Computed values

Ba2OI2 in Ibam by PBE → a-axis length 7.804 Å, b 14.03 Å, length of lattice vector c 6.910 Å [lab value: a = 7.492, b = 13.909, c = 6.747 Å (re-indexed published powder X-ray pattern, on the paper's own axes)]
Ta2WPtSi4 in Pm by AM05 → calculated energy gap 0.0 eV
cubic Sr2NiWO6 in Fm-3m by SCAN → average volume per atom 12 A^3/atom [lab value: Sr2NiWO6 (I4/m): volume 12.22 Å³/atom (diffraction)]
Th2Al in I4/mcm, (101) surface, 9.0 Å film by PBEsol → WF 3.4 eV
VSSe in P6_3mc, nanosheet, 2L by LDA → energy of cleavage 0.4 J m⁻²
SnPtS4 in C2/m by PET-MAD-S 1.6+D3(BJ) (machine-learned potential) → G_Hill 27.93 GPa, Young's modulus (Voigt–Reuss–Hill average) 69.43 GPa
Sc2AlIn3N6 in P2/m by B3LYP (remark: doubtful: it includes the strain energy of another functional's geometry) → mixing energy relative to ScInN2 and AlInN2 in the P2/m structure 19.66 meV atom⁻¹
ordered ZnS0.5Te0.5 in R3m, neutral S self-interstitial, periodic cell with 28 atoms by HSE06@PBE → calculated largest gap near E_F 1.504 eV, calculated energy separation between the highest filled and lowest empty states 1.504 eV [lab value: undoped ZnS0.5Te0.5 (alloy): band gap 2.36 eV]
VO2(B), (100) face, 17.2 Å thick by PBE → mean NN distance 1.806 Å, height difference between the highest and lowest nuclei in the film 15.64 Å, minimum interatomic distance 1.661 Å
AgP2BiSe6 in R-3 by HSE06@PBE → calculated energy gap 2.0 eV [lab value: band gap 1.4 eV (powder, 295 K, diffuse reflectance)]
Mg3La3Tl2Ga in P-6 by PBEsol (remark: doubtful: it includes the strain energy of another functional's geometry) → E_form -0.5 eV per atom
Ru2ZnGe in P4/mmm, (110) surface, 8.4 Å film by SevenNet-l3i5 (machine-learned potential) → surface energy 1.5 J m⁻²
SnGeSiN4 in Pm, Bi replacing Ge (site 1 of 2), substituted fraction x = 1/4 by PBE → a-axis length 8.394 Å, b 3.198 Å, length of lattice vector c 8.202 Å, average distance from the dopant site to its 4 nearest neighbors 2.181 Å, volume change per atom 3.085 %
BaSrNF in R3m, (11-20) face, 3.8 Å thick by HSE06@PBE → IP 2.7 eV
GeBi2Te4 in R3m, nanosheet, 2L by rVV10 (remark: doubtful) → WF 4.5 eV
CoNiO3 in R-3 by LDA → density of states within about 0.4 eV of the Fermi energy 0.620 states/eV per atom, spin polarization near the Fermi level 24.68 %, maximum spin magnetic moment on a single atom 0.632 Bohr magnetons
CuPt-ordered InSb0.5As0.5 in R3m, (11-20) face, 9.1 Å thick by PBE → IP 4.7 eV
Pt2Si in P-62m by PET-OMAD-S (machine-learned potential) → E_form -0.7 eV per atom [lab value: Pt2Si (I4/mmm): formation enthalpy -213 kJ/mol (298 K)]
Pd2Ni5 in C2/m by LDA → density of states within about 0.2 eV of the Fermi energy 1.687 states/eV per atom, spin polarization near the Fermi level -79.61 %, maximum spin magnetic moment on a single atom 0.704 Bohr magnetons
Sn3CuO4 in P4mm, Ga replacing Cu, substituted fraction x = 1/4 by LDA → density of states within about 0.4 eV of the Fermi energy 0.132 states/eV per atom
Si2GeP4 in P21/m by PBE → average distance d_avg from Si to the 4 nearest atoms 2.274 Å, average distance d_avg from Ge to the 4 nearest atoms 2.369 Å
TiGeSi in F222, Al replacing Si, substituted fraction x = 1/12 by r2SCAN → substitution energy 0.1 eV
Pb3Ge2Si in P3m1, (11-20) face, 6.8 Å thick by PBE → mean NN distance 2.708 Å, height difference between the highest and lowest nuclei in the film 5.423 Å, minimum interatomic distance 2.331 Å
In2Ga4SeS5, nanosheet by HSE03 → conduction band minimum below the vacuum level 4.1 eV
ordered CuI0.25Br0.75 in P-43m by PBEsol → average volume per atom 23 A^3/atom
ordered Ga0.75Al0.25N in Cm, Zn replacing Ga (site 1 of 6), 16.7% Zn substitution by r2SCAN → a-axis length 21.40 Å, b 3.161 Å, length of lattice vector c 5.493 Å, average distance from the dopant site to its 4 nearest neighbors 1.990 Å, volume change per atom 0.470 %
MoSiC2 in P6_3mc, Ta replacing Mo, 25% Ta substitution by PBEsol (remark: doubtful: the average over energy may be far from the value at the Fermi level itself, and can even change the other way) → density of states within about 0.4 eV of the Fermi energy 0.441 states/eV per atom
CoNiSi2 in Pmn2_1, (010) face, 15.5 Å thick by RPBE (remark: doubtful: it includes the strain energy of another functional's geometry) → surface energy 2.5 J m⁻²
ordered PbSe0.5Te0.5 in R-3m, neutral Pb-site vacancy, 28-atom cell, μ_i = μ_i(pure element) by PBEsol (remark: doubtful) → ΔE_f 1.9 eV
ordered In0.5Ga0.5Bi in R3m, Se replacing Bi (next to 3 Ga and 1 In), 12.5% Se substitution by LDA → density of states within about 0.4 eV of the Fermi energy 0.217 states/eV per atom
HfPtSi2 in Pmn21, neutral Pt-on-Si antisite (next to 4 Hf, 3 Pt and 3 Si), 32-atom cell, from the pure elements by MACE-MPA-0 (machine-learned potential) → ΔE_f -1.4 eV
Au2Ag in P-3m1, (0001) face, 7.0 Å thick by r2SCAN → density of states within about 0.2 eV of the Fermi energy 0.279 states/eV per atom